Computed values

Sc5InN6 (scandium indium nitride) (C2/m) by RPBE (remark: doubtful: it includes the strain energy of another functional's geometry) -> ΔE_f -1.56 eV atom⁻¹
Au-Cu-Sn-Bi compound AuCuSnBi (P3m1) by GGA-PBE -> ΔE_f -0.04 eV atom⁻¹
B3 ZnO by PET-OMAD-S+D3(BJ) (machine-learned potential) -> G_Hill 36.25 GPa, Young's modulus (Voigt–Reuss–Hill average) 100.6 GPa, elastic constant C11 173.4 GPa, elastic constant C12 136.9 GPa, elastic constant C44 57.25 GPa, isotropic Poisson ratio (VRH) 0.388; vs measured: ZnO (P63mc): shear modulus 45.6 GPa (ceramic, pore-free), Young's modulus 127 GPa, Poisson's ratio 0.34
rutile TiO2 (P42/mnm), (110) surface, 13.0 Å thick by r²SCAN -> E_vac − E_CBM 5.22 eV; vs measured: TiO2 (rutile, P42/mnm): electron affinity 3.9 eV (approximate)
In2SeS (R3m), two-dimensional (2D) nanosheet, 1-layer slab by DFT-LDA (remark: doubtful: it includes the strain energy of another functional's geometry) -> ΔE_f -0.52 eV atom⁻¹
CdZn5S6 (cadmium zinc sulfide) (P3m1), neutral zinc-site vacancy (site 3 of 5), 36-atom supercell, elemental reference states by GGA-PBEsol -> defect formation enthalpy ΔH_f 4.00 eV
MgZnO2 (magnesium zinc oxide) (Pmn21), (100) surface, 6.6 Å thick by PBE0@PBE -> theoretical lowest direct band-gap energy E_dir 4.692 eV; vs measured: MgZnO2 (alloy, P63mc): band gap 4.5 eV (film)
CuCrS2 (R3m), (11-20) surface, 3.5 Å film by GGA-PBEsol -> surface energy σ 0.56 J/m2